DFT results

| compound | space group | method | remark | highest phonon wavenumber at q = 0 (without LO–TO splitting) [1/cm] | experimental value |
|---|---|---|---|---|---|
| zinc-blende GaN | F-43m | PBE0 | without LO-TO splitting | 551 | highest zone-centre phonon 552 cm⁻¹ |
| hexagonal MgB2 | - | r2SCANh | without LO-TO splitting | 729 | - |
| pretulite (ScPO4) | - | HSE06+D3 | without LO-TO splitting | 1116 | - |
| beta-MnS | - | B3LYP | without LO-TO splitting | 265 | MnS (rock salt, Fm-3m): highest zone-centre phonon 185 cm⁻¹ (infrared reflectance) |
| AlSb | - | optB86b-vdW | without LO-TO splitting | 308 | highest zone-centre phonon 319 cm⁻¹ (infrared reststrahlen reflectivity) |
| hexagonal close-packed Zn | - | PBEsol, harmonic, on the crystal relaxed again in that | without LO-TO splitting | 158 | highest zone-centre phonon 4.57 THz, or 152 cm⁻¹ (hcp, 80 K, Γ3+ mode) |
| NaCl-type SrS | - | vdW-DF3-opt2 | without LO-TO splitting | 189 | zone-centre TO phonon 194 cm⁻¹ (NaCl type) |
| stibnite Sb2S3 | #62 | AM05 | without LO-TO splitting | 332 | - |
| ZnMn2O4 | #141 | AM05 | without LO-TO splitting | 652 | highest zone-centre phonon 679 cm⁻¹ (tetragonal spinel, ceramic, 300 K, micro-Raman scattering) |
| scheelite-type SrMoO4 | #88 | r2SCAN+D4 | without LO-TO splitting | 905 | highest zone-centre phonon 888 cm⁻¹ (spontaneous Raman) |
| double perovskite Cs2NaFeCl6 | #225 | rev-vdW-DF2 | without LO-TO splitting | 280 | highest zone-centre phonon 299.7 cm⁻¹ (single crystal, 110 K, polarised Raman scattering) |
| β-Cs2SO4 | - | optB88-vdW | without LO-TO splitting | 1073 | - |
| cubic BaF2 | #225 | r2SCAN+rVV10 | without LO-TO splitting | 249 | highest zone-centre phonon 240.9 cm⁻¹ (fluorite, single crystal, 300 K, Raman spectroscopy) |
| delafossite CuGaO2 | - | BEEF-vdW | without LO-TO splitting | 664 | highest zone-centre phonon 729 cm⁻¹ (rhombohedral delafossite, Raman spectroscopy) |
| Nb2CAs MAX phase | - | PBE+D3 | without LO-TO splitting | 628 | - |
| chalcopyrite AgGaTe2 | - | LAK | without LO-TO splitting | 193 | - |